First-principles data

crystal & symmetry & system & theory & remark & result & experimental value \\
\hline
monoclinic sodium metaborate & P2$_{1}$/c, No. 14 & - & r²SCAN & - & crystal density 2.48 g/cm³; signed distance to the hull of all other phases (positive above) 35 meV atom⁻¹; E$_{coh}$ 5.64 eV/atom & NaBO2 (hexagonal, R-3c): density = 2.46 g/cm³ (293 K) \\
CsLiWO4 & P63 & - & r²SCAN & without LO-TO splitting & top zone-centre optical mode 970 cm-1 & - \\
tetragonal Sc$_{2}$LiO$_{3}$ & I4$_{1}$/amd, No. 141 & - & r2SCAN, from the optical spectrum & - & ω$_{p}$,intra 4.23 eV & - \\
LiBaH3 & Pm-3m & - & r²SCAN & - & m$_{h}$* along the heaviest direction 0.42 m0; m*$_{DOS}$,h 0.89 m0; VB1–VB2 splitting at the VBM 2.19 eV; minimum splitting between the top two valence bands near the VBM 1.86 eV & - \\
orthorhombic OsRe & Pmma, No. 51 & - & r²SCAN & - & atomic volume 14 Å^3/atom & - \\
anti-Ruddlesden-Popper Ba4Sb2O & I4/mmm & - & r²SCAN & - & magnetic moment per atom 0.0 μB per atom & - \\
orthorhombic Mg$_{3}$K$_{2}$SiP$_{4}$ & C222, No. 21 & - & a calculation of effective masses (r2SCAN on HSE06's structure, without spin-orbit coupling) & - & smallest principal effective mass of holes 0.64 m0; m$_{h}$* along the heaviest direction 1.31 m0; VB1–VB2 splitting at the VBM 0.26 eV; minimum CB to CB+1 separation ΔE$_{min}$ around the CBM 1.05 eV; minimum splitting between the top two valence bands near the VBM 0.21 eV; magnitude of the exchange splitting of the conduction band edge 0.00 eV & - \\
orthorhombic Sr$_{2}$Ge$_{2}$TeO$_{9}$ & I222, No. 23 & - & PBEsol & - & maximum thickness-shear mode (TSM) coupling k² 7.3 %; maximum e$_{31}$,f 0.92 C/m²; maximum energy harvesting figure of merit e$_{31}$,f²/ε 7.0 GPa & - \\
Li6Ba & P4/mmm & - & r²SCAN & - & magnetic moment per atom 0.0 μB per atom & - \\
orthorhombic Hf$_{2}$N$_{2}$IBr & Pmm2, No. 25 & - & a calculation of effective masses (r2SCAN on HSE06+D3's structure, without spin-orbit coupling) & - & m$_{h}$* along the heaviest direction 6.19 m0; VB1–VB2 splitting at the VBM 0.22 eV; minimum CB to CB+1 separation ΔE$_{min}$ around the CBM 1.19 eV; minimum splitting between the top two valence bands near the VBM 0.17 eV & - \\
ThCr2Si2-type Co$_{2}$ScSi$_{2}$ & - & - & PBEsol & - & phonon-limited resistivity along the most conductive direction at 300 K 10.57 uOhm cm; ratio of the largest to the smallest principal resistivity 2.14; resistivity of a square wire of width 8 nm at 300 K 20.2 uOhm cm & - \\
tetragonal silver aluminum ditelluride & P-4m2, No. 115 & - & r2SCAN+rVV10 & - & atomic volume 30 Å^3/atom & AgAlTe2 (I-42d): volume = 29.31 Å³/atom (diffraction) \\
Li2MgSiS4 & I-42m & - & r²SCAN & - & E$_{form}$ -1.3 eV/atom & - \\
KBaTiTaO6 & R3m & - & r2SCAN, of the electrons alone & - & optical refractive index 2.264; birefringence 0.057 & - \\
monoclinic ZnSrNa$_{2}$Sb$_{2}$ & P2$_{1}$/m, No. 11 & - & r²SCAN & - & magnetic moment per atom 0.0 μB per atom & - \\
cubic Pd$_{2}$LuCa & Fm-3m, No. 225 & - & r²SCAN & - & atomic volume 20 Å^3/atom & - \\
orthorhombic Sr$_{3}$GeN & Pnma, No. 62 & - & r²SCAN & - & crystal density 4.28 g/cm³; signed distance to the hull of all other phases (positive above) 25 meV atom⁻¹; E$_{coh}$ 3.49 eV/atom; N(E$_{F}$) 0.22 per eV per atom & - \\
delafossite CuGaO2 & R-3m & gap: HSE06, wavelength: 589, thickness: 500 & an independent-particle absorption spectrum (r2SCAN, shifted to HSE06's gap) & - & calculated optical absorption edge minus bandgap 2.00 eV; spread in the absorption edge across light polarizations 0.05 eV; absorption coefficient at 589 nm 0.00 per μm; photovoltaic efficiency limit for an absorber thickness of 500 nm 0.0 %; index of refraction n for 589 nm light 2.21; birefringence at a wavelength of 589 nm 0.274 & - \\
monoclinic Te$_{7}$O$_{12}$F$_{4}$ & C2, No. 5 & - & r2SCAN+rVV10 & - & crystal density 5.56 g/cm³; signed distance to the hull of all other phases (positive above) 36 meV atom⁻¹; E$_{coh}$ 3.76 eV/atom & - \\
rhombohedral UNaO$_{3}$F & R3m, No. 160 & - & r2SCAN+rVV10 & - & E$_{form}$ -3.2 eV/atom & - \\
hexagonal Al$_{3}$ScB$_{8}$ & P6/mmm, No. 191 & - & r2SCAN, from the optical spectrum & - & ω$_{p}$,intra 6.07 eV & - \\
orthorhombic VCu$_{2}$RbS$_{4}$ & Ama2, No. 40 & - & r2SCAN+rVV10 & - & minimum optical vibrational frequency 50 cm-1; maximum phonon frequency ω$_{max}$ at Γ (with NAC) 499 cm-1; Rb vibrational wavenumber (in phase with its own images) 68 cm-1 & - \\
rhombohedral Al$_{2}$ScN$_{3}$ & R3m, No. 160 & - & r2SCAN+rVV10 & - & E$_{form}$ -1.7 eV/atom & - \\
TlPaO4 & R-3m & - & PBEsol & - & crystal density 10.49 g/cm³ & - \\
orthorhombic V$_{3}$B$_{3}$C & Cmcm, No. 63 & - & r²SCAN & - & crystal density 5.52 g/cm³; signed distance to the hull of all other phases (positive above) 16 meV atom⁻¹; E$_{coh}$ 6.51 eV/atom; N(E$_{F}$) 0.37 per eV per atom & - \\
hexagonal Tl$_{2}$Ca & P6$_{3}$/mmc, No. 194 & - & r2SCAN+rVV10 & - & max. eigenvalue of the ω$_{p}$ tensor 2.94 eV; plasma frequency spread Δω$_{p}$ (max − min) 0.51 eV & - \\
tetragonal ThLa$_{2}$O$_{4}$I$_{2}$ & I4/mmm, No. 139 & - & HSE06 & - & calculated min. direct gap 4.83 eV & - \\
VReO6 & P1 & - & r²SCAN & - & electronic part of the relative permittivity (ε$_{el}$) 5.82; minimum optical vibrational frequency 91 cm-1; maximum phonon frequency ω$_{max}$ at Γ (with NAC) 1033 cm-1; largest principal refractive index 2.71; largest principal component of the Born dynamical charge on vanadium 8.84 e & - \\
orthorhombic BC$_{2}$N & Amm2, No. 38 & - & HSE06 & - & calculated min. direct gap 1.82 eV & - \\
Ga4GeS4 & Cc & - & HSE06 & - & calculated min. direct gap 2.87 eV & - \\
RbS3 & C2 & - & r2SCAN+rVV10 & - & signed distance to the hull of all other phases (positive above) 21 meV atom⁻¹ & - \\
hexagonal HgK$_{6}$Te$_{4}$ & P6$_{3}$mc, No. 186 & - & r2SCAN+rVV10 & - & atomic volume 39 Å^3/atom & - \\